| Compound | Symmetry | Functional | Bulk modulus [GPa] | experiment |
|---|---|---|---|---|
| Zr4Co2In3Sn2 | Pbam | DFT-r2SCAN | 101 | - |
| V<sub>4</sub>GaC<sub>3</sub> | #194 | DFT-r2SCAN | 237 | - |
| ScNi<sub>5</sub> | #216 | DFT-r2SCAN | 175 | - |
| Sb2P3Te9 | P21/c | r2SCAN+rVV10 | 18 | - |
| Ag<sub>2</sub>MnGeSe<sub>4</sub> | #82 | DFT-r2SCAN | 53 | - |
| TbCuO<sub>2</sub> | #166 | DFT-r2SCAN | 130 | - |
| Sc<sub>3</sub>AlC<sub>4</sub> | #71 | DFT-PBEsol | 174 | - |
| Ba<sub>2</sub>SrCoV<sub>2</sub>F<sub>14</sub> | #15 | r2SCAN+U | 64 | - |
| CrF<sub>3</sub> (chromium(III) fluoride) | #167 | DFT-r2SCAN | 42 | bulk modulus 29.2 GPa (high-pressure neutron powder diffraction) |
| RuNbO4 | Cmmm | DFT-r2SCAN | 246 | - |
| BeAl<sub>2</sub>SiN<sub>4</sub> | #121 | r2SCAN+rVV10 | 221 | - |
| Tm<sub>2</sub>Ir<sub>9</sub>B<sub>6</sub> | #191 | DFT-r2SCAN | 261 | - |
| CsHS<sub>3</sub> | #4 | r2SCAN+rVV10 | 14 | - |
| KAu3In4 | C2/m | DFT-r2SCAN | 53 | - |
| Na<sub>3</sub>Ba<sub>2</sub>Si<sub>2</sub> | #12 | DFT-r2SCAN | 13 | - |
| CdIn<sub>2</sub>SiAs<sub>4</sub> | #121 | r2SCAN+rVV10 | 65 | - |
| Pb2ZrTiO6 | R3 | DFT-r2SCAN | 110 | PbZr0.5Ti0.5O3 (alloy): bulk modulus 76 GPa (ceramic, sample possibly porous) |
| Ba(VO)<sub>2</sub>(PO<sub>4</sub>)<sub>2</sub> | #14 | r2SCAN+U | 79 | - |
| Hg<sub>2</sub>ReO<sub>5</sub> | #2 | r2SCAN+rVV10 | 34 | - |
| Mo<sub>2</sub>SbAs<sub>3</sub>O<sub>12</sub> | #6 | DFT-r2SCAN | 47 | - |
| TlPdF<sub>6</sub> | #2 | r2SCAN+rVV10 | 43 | - |
| La<sub>2</sub>PtCu<sub>3</sub> | #44 | DFT-r2SCAN | 84 | - |
| Ti<sub>4</sub>GeN<sub>2</sub> | #63 | DFT-r2SCAN | 201 | - |
| SbTe<sub>3</sub> | #123 | r2SCAN+rVV10 | 58 | - |